DFT results

We ran r2SCAN+rVV10 on GdSb2 [Cmce] and found that its net moment is 0.0 μB per atom.

When Rb3Ag3P2 [R-3m] is calculated with HSE06, the calculated band gap is 2.1 eV.

When Sn5K3Cl3F10 [Cmcm] is calculated with r2SCAN+rVV10, the volume is 20 Å³ per atom. Experimentally, it has a volume of 20.22 Å³/atom (173 K, diffraction).

When CuNiTi4 [P4/mmm] is calculated with r2SCAN, the volume is 15 Å³ per atom.

When CdLuCsTe3 [Cmcm] is calculated with r2SCAN, the net moment is 0.0 μB per atom.

When MnBaCl4 [Cmc21] is calculated with r2SCAN+U+rVV10, the largest atomic moment is 4.42 μB, the magnetisation is 0.00 T and the lead of parallel spins over the best other order is -24 meV per magnetic atom.

We ran PBE+D3 on S2O7I3Cl3 [P1] and found that its density is 3.09 g/cm³.

We ran r2SCAN on Gd2Si2Te [R-3m] and found that its largest atomic moment is 7.08 μB, its magnetisation is 0.00 T, its size of the spin polarisation at Fermi level is 0.0 % and its lead of parallel spins over the best other order is -24 meV per magnetic atom.

We ran r2SCAN+rVV10 on Cd3Mg2S5 [R3m] (metal: Mg) and found that its reduction limit against Mg is 0.91 V, its capacity for Mg of the first step of reduction is 294 mAh/g, its oxidation limit against Mg is 1.69 V and its capacity for Mg of the first step of oxidation is 98 mAh/g.

We ran r2SCAN on SrRu2Si2 [Fddd] and found that its energy of formation is -0.8 eV per atom.

When SiAs2O4F2 [P-1] is calculated with PBE, the net moment is 0.0 μB per atom.

When Sn4RuMg [I4/mcm] is calculated with r2SCAN+rVV10, the density is 7.77 g/cm³, the energy above competing phases is -32 meV/atom, the cohesive energy is 3.94 eV/atom and the states at Fermi level is 0.22 per eV per atom.

We ran r2SCAN+U on Ca2CoFeO5 [Pnma] and found that its largest altermagnetic splitting is 0.16 eV and its mean altermagnetic splitting is 0.013 eV.

When CuLuSe2 [P-4n2] is calculated with r2SCAN+D4, the volume is 22 Å³ per atom.

When HoCsS2 [P63/mmc] is calculated with r2SCAN+rVV10 (remark: 4f moments left out), the net moment is 0.0 μB per atom.

We ran r2SCAN on Ir4Fe3Si [P-3m1] (remark: the magnetic order is undecided) and found that its largest atomic moment is 3.34 μB, its magnetisation is 0.09 T, its size of the spin polarisation at Fermi level is 9 % and its lead of parallel spins over the best other order is -88 meV per magnetic atom.